With DFT (PBEsol), we obtain for Ge9Si11P (Cm) (close dopant pair) an a of 6.722 Å, a b of 11.64 Å, a unit cell dimension c of 22.76 Å and a shortest P···P pair distance d_min of 2.912 Å.
Calculations on ordered HfGe0.5Si0.5O4 (I-4) with DFT (PBEsol) yield an a of 4.788 Å and a unit cell dimension c of 10.44 Å.
With r2SCAN meta-GGA, we obtain for Ge3Si11 (Cm) an a of 27.73 Å, a b of 3.879 Å and a unit cell dimension c of 5.487 Å.
With DFT (PBE), we obtain for Y substituting for Cu in CuZnO2 (P3m1) (25% Y) an a of 3.297 Å, a unit cell dimension c of 5.475 Å, a ⟨dNN⟩ (dopant site, 4-fold coordination) of 2.150 Å and a volume change per atom of 6.565 %.
With r2SCAN meta-GGA, we obtain for ordered InP0.75As0.25 (I-42m) an a of 5.955 Å and a unit cell dimension c of 11.91 Å.
Calculations on ordered Hf0.6Ti0.4N (R-3m) with DFT (PBEsol) yield an a of 3.107 Å and a unit cell dimension c of 37.86 Å.
Calculations on marcasite-type RuP2 (Pnnm) with DFT (PBEsol) yield an a of 5.110 Å, a b of 5.874 Å, a unit cell dimension c of 2.863 Å, a mass density of 6.301 g/cm^3, a mean NN distance of 2.273 Å and a shortest interatomic distance d_min of 2.241 Å. Measurements on RuP2 (Pnnm) find a = 5.117, b = 5.891, c = 2.871 Å (diffraction, on the paper's own axes) and a density of 6.261 g/cm³ (x-ray).
Calculations on N at the O position (site 3 of 3) in ordered Ge0.25Sn0.75O2 (Immm) (1 out of 16) with r2SCAN meta-GGA yield an a of 6.273 Å, a b of 6.640 Å, a unit cell dimension c of 6.651 Å, a ⟨dNN⟩ (dopant site, 3-fold coordination) of 2.070 Å and a volume change per atom of 0.926 %.
With DFT (PBE), we obtain for In2Si2O7 (C2/m) an a of 6.712 Å, a b of 8.729 Å, a unit cell dimension c of 4.759 Å, a mass density of 4.862 g/cm^3, a mean NN distance of 1.731 Å and a cell angle beta (conventional cell) of 103.0 °. When In2Si2O7 (C2/m) is measured, a = 6.626, b = 8.604, c = 4.707 Å (single crystal, 300 K, single-crystal X-ray diffraction, on the paper's own axes) and the density is 5112 kg/m³, or 5.112 g/cm³.
Calculations on Mn substituting for Ru in Ru2Pt (Immm) (1 in 18) with DFT (PBE) yield an a of 2.723 Å, a b of 3.823 Å, a unit cell dimension c of 8.271 Å, a ⟨dNN⟩ (dopant site, 12-fold coordination) of 2.720 Å and a volume change per atom of -0.284 %.
With DFT (PBEsol), we obtain for Cd at the Ag position in LiAg2Ga (Fm-3m) (1 out of 16) an a of 6.266 Å, a ⟨dNN⟩ (dopant site, 8-fold coordination) of 2.761 Å and a volume change per atom of 0.895 %.
Calculations on Nb2CN (Pmmn) with DFT (PBEsol) yield an a of 3.126 Å, a b of 4.397 Å, a unit cell dimension c of 6.274 Å, a mass density of 8.157 g/cm^3, a mean NN distance of 2.183 Å and a shortest interatomic distance d_min of 2.176 Å.